Computed values

Calculations on alpha-zirconium (space group P6₃/mmc, No. 194) with r2SCAN yield a near-Fermi-level density of states (DOS, window half-width ≈ 0.2 eV) of 0.849 states/eV per atom and an avg. Fermi velocity v_F of 3.761 10⁵ m/s.
Calculations on NiCuAl₃ (space group P3m1, No. 156) with PBEsol yield a near-Fermi-level density of states (DOS, window half-width ≈ 0.2 eV) of 0.198 states/eV per atom, a Hill-averaged shear modulus G_H of 87.68 GPa, a Young's modulus (Voigt–Reuss–Hill average) of 214.8 GPa, a C11 of 238.2 GPa, a C12 of 81.61 GPa and a C13 of 59.51 GPa.
With PBEsol, we obtain for LiCd (space group Fd-3m) (on the lattice of LiAl) a near-Fermi-level density of states (DOS, window half-width ≈ 0.2 eV) of 0.293 states/eV per atom and an avg. Fermi velocity v_F of 11.08 10⁵ m/s.
With PBEsol, we obtain for KBi2 (space group Fd-3m) (remark: doubtful) a near-Fermi-level density of states (DOS, window half-width ≈ 0.2 eV) of 0.298 states/eV per atom.
Calculations on Ag₃OI (space group Pm3̄m, No. 221) with WC yield a near-Fermi-level density of states (DOS, window half-width ≈ 0.2 eV) of 0.279 states/eV per atom.
Calculations on CsCl-type MgPd (space group Pm3̄m, No. 221) with MS2 yield a near-Fermi-level density of states (DOS, window half-width ≈ 0.2 eV) of 0.438 states/eV per atom.
With r2SCAN, we obtain for rock-salt YAs (space group Fm-3m) (-4.5% biaxial strain in the (001) plane) a near-Fermi-level density of states (DOS, window half-width ≈ 0.2 eV) of 0.090 states/eV per atom, a polarization-averaged intraband plasma energy of 2.275 eV, a Drude plasma energy ħω_p along the c axis of 2.072 eV, a ρ_0λ averaged over transport directions of 69.38 10⁻¹⁶ Ω m², an in-plane ρ_0 × λ (⊥ c) of 64.59 10⁻¹⁶ Ω m² and a c-axis resistivity scaling figure of merit (ρ_0λ) of 81.44 10⁻¹⁶ Ω m².
Calculations on ZrW2 (space group Fd-3m) (-1% biaxial strain in the (110) plane) with PBE yield a near-Fermi-level density of states (DOS, window half-width ≈ 0.2 eV) of 0.456 states/eV per atom.
Calculations on MoTi₂N₃ (space group I4/mmm, No. 139) with r2SCAN yield a near-Fermi-level density of states (DOS, window half-width ≈ 0.2 eV) of 0.487 states/eV per atom, a Hill-averaged shear modulus G_H of 141.2 GPa, a Young's modulus (Voigt–Reuss–Hill average) of 368.3 GPa, a C11 of 514.2 GPa, a C12 of 289.7 GPa and a C13 of 143.6 GPa.
Calculations on ditantalum silicide (Ta₂Si) (space group I4/mcm, No. 140) with PBE yield a near-Fermi-level density of states (DOS, window half-width ≈ 0.2 eV) of 0.563 states/eV per atom.
With PBEsol, we obtain for rock salt tantalum monocarbide (-0.5% isotropic strain within the (001) plane) a near-Fermi-level density of states (DOS, window half-width ≈ 0.2 eV) of 0.310 states/eV per atom, an avg. Fermi velocity v_F of 9.656 10⁵ m/s, a polarization-averaged intraband plasma energy of 8.375 eV, an in-plane Drude plasma frequency of 8.401 eV, a Drude plasma energy ħω_p along the c axis of 8.323 eV and a ρ_0λ averaged over transport directions of 6.846 10⁻¹⁶ Ω m². In experiments on unstrained TaC (Fm-3m), the plasma energy is 7.9 eV (fit to optical phase data).
Calculations on MoNbSi (space group P3m1) with r2SCAN yield a near-Fermi-level density of states (DOS, window half-width ≈ 0.2 eV) of 0.597 states/eV per atom, an avg. Fermi velocity v_F of 5.980 10⁵ m/s, a Hill-averaged shear modulus G_H of 48.69 GPa, a Young's modulus (Voigt–Reuss–Hill average) of 133.7 GPa, a C11 of 232.1 GPa and a C12 of 109.6 GPa.